Computed values

Task: estimate the PET-MAD-S 1.6 (machine-learned potential) result for PbSnP2 (P-6m2, #187) (remark: without LO-TO splitting).
Answer: highest zone-center phonon 258 cm⁻¹

Q: What does PW91 give for a nanosheet of HfSeTe?
A: The lowest optical phonon at the zone centre (negative if imaginary) is 67.47 cm⁻¹.

Q: What does PBE give for SrCaSn2O6 (P4/mmm, #123)?
A: The formation energy is -2.10 eV per atom.

Task: estimate the PBE result for Ti2CrN3 (Immm, #71).
Answer: density 5.628 g/cm³, mean distance to the nearest neighbour 2.080 Å, lattice constant a 2.986 Å, lattice constant b 4.217 Å, lattice constant c 8.891 Å and mean distance from the Ti site to its 6 nearest neighbours 2.111 Å

Task: estimate the PBE result for Ruddlesden-Popper Sr3Fe2O6 (I4/mmm) (+2.4% biaxial strain in the (110) plane, other dimensions held).
Answer: magnetic moment 0.79 μB per atom

Q: What does PBEsol give for matlockite-type BaFI (-0.8% uniaxial strain along [100])?
A: The volume is 27.7 Å³ per atom.
Experiment gives unstrained BaFI (P4/nmm) a volume of 28.74 Å³/atom (diffraction).

Task: estimate the PBEsol result for ScB4Al3N8 (Pm) (remark: doubtful).
Answer: hole mass (harmonic mean over directions) 0.945 m_e

Q: What does PBE give for Cs2AuGaCl6 (Fm-3m, #225)?
A: The calculated band gap is 0.00 eV.

Q: What does LDA give for YPtBi (F-43m) (+0.8% uniaxial strain along [001]) (remark: without LO-TO splitting)?
A: The highest zone-center phonon is 170 cm⁻¹.

Task: estimate the LDA result for cubic vanadium nitride.
Answer: density of states within about 0.2 eV of the Fermi level 0.768 states/eV per atom and mean Fermi velocity 4.647 10⁵ m/s

Q: What does PET-OMat-S (machine-learned potential) give for ordered Ta0.5Nb0.5N (Cm, #8) (-3% biaxial strain in the (010) plane)?
A: The volume is 12.9 Å³ per atom.

Q: What does PBEsol give for GaAl2As2Bi (P3m1, #156)?
A: The volume is 25.6 Å³ per atom.

Q: What does PBEsol give for CeMoSi (P4/nmm, #129) (on the lattice of CeFeSi)?
A: The calculated band gap is 0.00 eV.

Task: estimate the LDA (VWN) result for mercuric bromide (HgBr2) (P42/nmc, #137).
Answer: calculated smallest direct gap 1.097 eV
As measured, HgBr2 (Cmc21) has a band gap of 3.3 eV.

Q: What does LDA give for sodium stannate (Na2SnO3) (Cmcm, #63) (remark: doubtful)?
A: The hole mass (harmonic mean over directions) is 2.865 m_e.

Q: What does PET-OMAD-S+D3(BJ) (machine-learned potential) give for YIn4N5 (I4/m)?
A: The volume is 12.6 Å³ per atom.